Simulation summary

* cubic boron monoarsenide [#216]: DFT-PBEsol cell parameter a 4.778 Å, density ρ 5.222 g cm⁻³, nearest-neighbor distance averaged over all atoms 2.069 Å, average nearest-neighbor distance around As (CN = 4) 2.069 Å; vs observed: a = 4.778 Å (zinc blende), density = 5.22 g/cm³ (zincblende, 300 K)
* sodium bismuth selenide NaBiSe2 [#166]: PW91 (remark: doubtful) hole effective mass mh* harmonically averaged over directions 0.698 m_e
* LaAg [Pm-3m], on the lattice of LaZn: DFT-PBE calculated energy band gap 0.00 eV; vs observed: unstrained LaAg (Pm-3m): band gap = 0 eV (a metal, no gap)
* NiMo intermetallic [#221], on the lattice of WMo: optB88-vdW electronic DOS in a window of about ±0.2 eV centered on the Fermi energy 2.020 states/eV per atom, maximum spin magnetic moment on a single atom 0.000 μB
* ordered Sc0.5Ga0.5N [#166], at 16 GPa: PET-OMat-S (machine-learned potential) volume 9.9 Å³ per atom
* fluorite-type cobalt disilicide [#225], +0.75% uniaxial strain along [001]: DFT-r2SCAN ρ(300 K) 9.0 μΩ cm; vs observed: unstrained CoSi2 (Fm-3m): resistivity = 15 μΩ cm (single crystal, 298 K, high residual resistivity from defects)
* lutecium [#194], -2% uniaxial strain along [0001]: DFT-r2SCAN e-ph resistivity at 300 K (I ∥ ab) 64.45 μΩ cm, c-axis electron-phonon resistivity at 300 K 27.99 μΩ cm, electron-phonon coupling constant λ 0.621, electron mean free path (EMFP) at 300 K 2.509 nm; vs observed: unstrained Lu (P63/mmc): resistivity = 76.6 μΩ cm (in the basal plane, 295 K, handbook value), resistivity = 34 μΩ cm (single crystal, along c, at standard temperature), electron–phonon coupling constant = 0.31
* potassium lithium selenide KLiSe [#129]: DFT-PBEsol density ρ 2.907 g cm⁻³, nearest-neighbor distance averaged over all atoms 2.851 Å, cell parameter a 4.458 Å, lattice parameter c 7.187 Å, ⟨d⟩ from the Se site to its 4 NNs 2.625 Å; vs observed: a = 4.517, c = 7.241 Å (Guinier X-ray powder diffraction)